Computed values

1. AlNaGeSe4 (I-4): HSE06 hybrid DFT electron effective mass m* 0.67 m_e
2. MnNa2TeO6 (R3), alternating spin-up and spin-down (10-10) planes: DFT (PBEsol) magnetization M 0.00 Bohr magnetons per atom
3. UPd2Si2 (I4/mmm), +3.6% biaxial strain in the (001) plane: DFT (PBEsol) electronic density of states near the Fermi level (within about 0.4 eV) 1.597 states/eV per atom, energy difference ΔE with respect to the unstrained lattice 23.62 meV per atom, mean in-plane stress σ∥ (positive = tensile) 5.319 GPa
4. ZnTiSc2N (P4/mmm): PBEsol+DMFT calculated Eg 0.00 eV
5. VNbTaN3 (P3m1), biaxial ε∥ = +0.5%, (0001) plane: r2SCAN-L electronic density of states near the Fermi level (within about 0.2 eV) 0.092 states/eV per atom
6. Al4PtNiCo10 (Imm2): SOGGA electronic density of states near the Fermi level (within about 0.4 eV) 1.205 states/eV per atom, spin polarization around the Fermi energy -63.87 %, largest single-site spin moment (m_max) 1.342 μ_B
7. Nb2RhIrBa2F2 (P-4m2): r2SCAN meta-GGA E_form -1.33 eV per atom
8. BiGaCo2Nb2 (I-42d): HSE06 hybrid DFT calculated Eg (direct) 1.328 eV
9. Mg2SnO4 (C2/m), -0.75% uniaxial strain along [100]: DFT-LDA electron effective mass m* 0.29 m_e
10. NiRu2PtGe4 (Pm): DFT (PBEsol) cell volume per atom 14.7 Å³ per atom
11. rock-salt CoO (Fm-3m), +1.6% biaxial strain in the (110) plane: SOGGA (remark: not the ground state) cell volume per atom 8.9 Å³ per atom; vs measured: unstrained CoO (Fm-3m): volume 9.68 Å³/atom (diffraction)
12. PbSrAsBr (R3m), on the lattice of PbSrPBr: DFT (PBEsol) calculated Eg 1.37 eV
13. anatase titanium dioxide: BLYP harmonic average of the effective mass of holes over crystal directions 1.523 m_e; vs measured: hole mass 0.8 m_e (anatase)
14. V5MnB8 (C2), biaxial ε∥ = -1%, (100) plane: DFT (PBEsol) electronic density of states near the Fermi level (within about 0.4 eV) 0.489 states/eV per atom, spin polarization around the Fermi energy 2.78 %, energy difference ΔE with respect to the unstrained lattice 3.490 meV per atom, mean in-plane stress σ∥ (positive = tensile) -7.149 GPa
15. PbK2I4 (Imma): r2SCAN meta-GGA G_VRH 8.04 GPa, Young's modulus (Voigt–Reuss–Hill average) 20.61 GPa, Poisson's ratio (Voigt–Reuss–Hill average) 0.281, polycrystalline longitudinal sound velocity 2.471 km s⁻¹, transverse sound velocity vt of the polycrystalline aggregate 1.363 km s⁻¹
16. Nb3Mo13 (Amm2): DFT (PBEsol) calculated Eg 0.00 eV
17. 1T-NbS2 (P-3m1), +2% uniaxial strain along [11-20]: r2SCAN+D3(BJ) average lateral strain -0.392 %
18. ordered Ta0.2Nb0.8Mo (P4/mmm): PET-OMat-S (machine-learned potential) cell volume per atom 16.9 Å³ per atom
19. SnCaSrO4 (Cmcm): DD-RSH-CAM calculated Eg 5.86 eV
20. AlPt3Mn2 (P4mm): mBEEF electronic density of states near the Fermi level (within about 0.2 eV) 0.557 states/eV per atom, spin polarization around the Fermi energy 14.15 %, largest single-site spin moment (m_max) 3.923 μ_B
21. Co3Ti2Si (P63/mmc): optB86b-vdW electronic density of states near the Fermi level (within about 0.4 eV) 1.086 states/eV per atom
22. Co3Hf2Ge (P63/mmc): r2SCAN meta-GGA calculated Eg 0.00 eV
23. potassium aluminate (P63/mmc): DD-r2SCANH calculated Eg (direct) 8.104 eV
24. Li4CaAs2 (R-3m): DFT (PBEsol) crystal density 2.942 g cm⁻³, average nearest-neighbor distance ⟨dNN⟩ 2.621 angstrom, unit-cell edge length a 4.318 angstrom, unit-cell parameter c 22.82 angstrom, average distance from the As site to its 10 nearest neighbors 2.783 angstrom